Q: What does DFT (r2SCAN) give for CsRbSbF5 (#38) ((100) plane strained biaxially by -0.8%)?
A: The mean atomic volume is 20.0 A^3/atom.

Q: What does DFT (PBEsol) give for NbTaC2 (R-3m)?
A: The mean atomic volume is 11.0 A^3/atom.

Task: estimate the PET-OMAD-S (machine-learned potential) result for cesium palladium sulfide (Cs2PdS2) (#71).
Answer: mean atomic volume 27.9 A^3/atom

Task: estimate the PET-OMAD-S (machine-learned potential) result for Au6Sb3Te2Se (#8).
Answer: mean atomic volume 22.7 A^3/atom

Task: estimate the SevenNet-l3i5 (machine-learned potential) result for HfNb3CN3 (#38).
Answer: mean atomic volume 11.4 A^3/atom

Q: What does DFT (PBEsol) give for RbPbSbCl6 (#149) (pressurized to 1.5 GPa)?
A: The mean atomic volume is 31.4 A^3/atom.

Experimentally, SnSe2 (P-3m1) has a volume of 25.73 Å³/atom (diffraction).
Task: estimate the r2SCAN+D3(BJ) result for CdI2-type SnSe2.
Answer: mean atomic volume 26.3 A^3/atom

When Ni3As2O8 (Cmce) is measured, the volume is 10.51 Å³/atom (diffraction).
Q: What does DFT (r2SCAN) give for Ni3As2O8 (P-1)?
A: The mean atomic volume is 11.7 A^3/atom.

Q: What does GFN1-xTB (tight binding) give for ordered GaAs0.8Sb0.2 (#119)?
A: The mean atomic volume is 25.1 A^3/atom.

Task: estimate the DFT (PBEsol) result for TiV4AlC2 (P-6m2).
Answer: mean atomic volume 11.9 A^3/atom

Q: What does r2SCAN+rVV10 give for Pb2TeBr2 (#166)?
A: The mean atomic volume is 34.8 A^3/atom.

Task: estimate the rVV10 result for Cu2TeBr6 (R-3).
Answer: mean atomic volume 28.6 A^3/atom